formula, symmetry, case, theory, calculated smallest direct gap [eV], measured
Ga3Al3P4As2, Pmm2, +1% uniaxial strain along [010], PBEsol, 1.315, -
KCuZrS3, Cmcm, -, HSEsol, 1.482, "optical gap = 1.4 eV (at an unstated temperature, by diffuse reflectance, on a powder)"
ordered In0.75Ga0.25P, Pmm2, (001) plane strained biaxially by +1.5%, HSE06@PBE, 1.401, "In0.75Ga0.25P (P63mc): band gap = 1.6 eV (nanostructure, 10 K, photoluminescence assigned to band-to-band emission)"
MgHgZnS3, P3m1, -, PBE0@PBE, 2.636, -
ordered Zr0.5Ti0.5SiO4, P1, -, r2SCAN0, 7.059, -
SnO, -, "sheet, +6% biaxial strain in its plane", PBEsol, 2.140, -
NaCl-type lithium hydride, -, -, GW (G₀W₀@PBE), 4.834, -
CaGa4O7, C2/c, (001) plane strained biaxially by +2%, r2SCAN+SOC, 2.927, -
Hg2ZnTe3, C2, (100) plane strained biaxially by -2%, PBE0@PBE, 1.611, -
SrTiO3, R3m, +0.75% biaxial strain in the (11-20) plane, GW (G₀W₀@PBE), 4.259, unstrained SrTiO3 (Pm-3m): smallest direct gap = 3.85 eV (spectroscopic ellipsometry at room temperature)
xenotime-type lutetium phosphate, -, -, PBE, 5.825, band gap = 8.3 eV
ordered W0.5Mo0.5S2, -, atomically thin sheet, HSE06@PBE, 2.276, -
ordered Al0.5Ga1.5O3, Cm, -, PBE0@PBE, 5.253, "Al0.5Ga1.5O3 (alloy, monoclinic beta, C2/m): band gap = 5.15 eV (film, XPS energy loss onset)"
MgCdSe2, R3m, on the lattice of MgCdS2, HSE06@PBE, 2.486, -
GeSnO4, P63, -, PBE, 2.273, -
BN, F-43m, at 3 GPa, PBE0@PBE, 11.37, "BN (hexagonal (layered), P63/mmc): smallest direct gap = 6.42 eV (film, 300 K, photocurrent excitation spectroscopy)"